First-principles data

## Sc2OsPd (space group P4/mmm)
DFT-PBEsol results
ΔE<sub>f</sub>: -0.7 eV per atom

## SnMgS<sub>2</sub> (space group #129)
DFT-r2SCAN results
remark: doubtful
optical absorption threshold at 10 per micron: 1.876 eV
extinction coefficient at 589 nm: 0.982

## Ag<sub>2</sub>AsOF<sub>5</sub> (space group #44), under biaxial strain of +1% in the (001) plane
SevenNet-l3i5 (machine-learned potential) results
E<sub>strain</sub>: 0.724 meV per atom
direction-averaged in-plane stress σ<sub>ip</sub> (positive for tension): 0.628 GPa

## LuSe2 (space group Pmmn)
DFT-HSE06 results
near-Fermi-level density of states (DOS, window half-width ≈ 0.4 eV): 0.097 states/eV per atom

## Sn<sub>4</sub>GaMg<sub>3</sub> (space group #47), under biaxial strain of -1% in the (001) plane
DFT-r2SCAN results
near-Fermi-level density of states (DOS, window half-width ≈ 0.2 eV): 0.405 states/eV per atom

## Cs2TaBr6 (space group #164)
MS-PBEl results
ΔE<sub>f</sub>: -1.3 eV per atom

## Rh<sub>2</sub>W (space group #139)
DFT-HSE06 results
remark: without LO-TO splitting
highest-frequency Γ mode without LO–TO splitting: 228 cm⁻¹

## CuHg2GaSe3S (space group Cc)
MACE-MPA-0 (machine-learned potential) results
atomic volume: 26 Å^3/atom

## ordered In<sub>0.375</sub>Ga<sub>0.625</sub>P<sub>0.75</sub>As<sub>0.25</sub> (space group #160)
AM05 results
calculated bandgap energy: 0.4 eV

## TiHf2VO8 (space group C222), -1% biaxial strain in the (100) plane
DFT-HSE06 results
largest atomic spin magnetic moment: 0.874 μB

## Sr2Mn4PbSi3 (space group Amm2), on the lattice of Sr2Mn4Si3Ge
HSEsol results
magnetic moment: 1.3 Bohr magnetons per atom

## InNiPdSb (space group #99)
DFT-HSE06 results
remark: doubtful: it includes the strain energy of another functional's geometry
ΔE<sub>f</sub>: -0.3 eV per atom

## Ga<sub>2</sub>Hf (space group #63)
SevenNet-0 (machine-learned potential) results
atomic volume: 18 Å^3/atom
observed: Ga2Hf (I41/amd): volume 17.36 Å³/atom (diffraction)

## Li<sub>5</sub>PS<sub>4</sub>Cl<sub>2</sub> (space group #38)
DFT (LDA) results
hole effective mass (harmonic mean over directions): 1.349 m_0

## Pd<sub>6</sub>RhW (space group #123)
DFT-HSE06 results
remark: doubtful: it includes the strain energy of another functional's geometry
ΔE<sub>f</sub>: 0.0 eV per atom

## Al<sub>3</sub>BN<sub>4</sub> (space group #160)
DFT-HSE06 results
electron effective mass: 0.38 m_0

## UPSe (space group #129)
DFT-r2SCAN results
near-Fermi-level density of states (DOS, window half-width ≈ 0.2 eV): 0.865 states/eV per atom
spin polarization P close to the Fermi level: 84.80 %
Hill-averaged shear modulus G<sub>H</sub>: 50.87 GPa
E<sub>Hill</sub>: 127.5 GPa
single-crystal elastic constant C11: 161.7 GPa
single-crystal elastic constant C12: 51.88 GPa

## CuCoAs (space group #216)
PET-OMat-S (machine-learned potential) results
K<sub>0</sub>: 118 GPa

## Y3PdIn5 (space group P-62m)
DFT-PBEsol results
near-Fermi-level density of states (DOS, window half-width ≈ 0.2 eV): 0.310 states/eV per atom
Hill-averaged shear modulus G<sub>H</sub>: 48.42 GPa
E<sub>Hill</sub>: 120.6 GPa
single-crystal elastic constant C11: 134.6 GPa
single-crystal elastic constant C12: 48.56 GPa
single-crystal elastic constant C13: 55.77 GPa

## SrNiPdSn (space group P-6m2)
DFT-HSE06 results
near-Fermi-level density of states (DOS, window half-width ≈ 0.2 eV): 0.441 states/eV per atom

## HfBaP<sub>2</sub> (space group #129), at the lattice parameters of BaTiP<sub>2</sub>
DFT-HSE06 results
near-Fermi-level density of states (DOS, window half-width ≈ 0.2 eV): 0.053 states/eV per atom

## ordered In<sub>0.375</sub>Ga<sub>0.5</sub>Al<sub>0.125</sub>P (space group #6), +2.25% [100]/[010] shear strain
PET-OMAD-S (machine-learned potential) results
E<sub>strain</sub>: 0.875 meV per atom
shear stress: 0.550 GPa

## CuRhCa<sub>3</sub> (space group #11), under biaxial strain of -1.6% in the (100) plane
DFT-r2SCAN results
E<sub>strain</sub>: 3.060 meV per atom
direction-averaged in-plane stress σ<sub>ip</sub> (positive for tension): -1.184 GPa

## MoSe<sub>3</sub> (space group #62)
r2SCAN+rVV10 results
calculated bandgap energy: 0.2 eV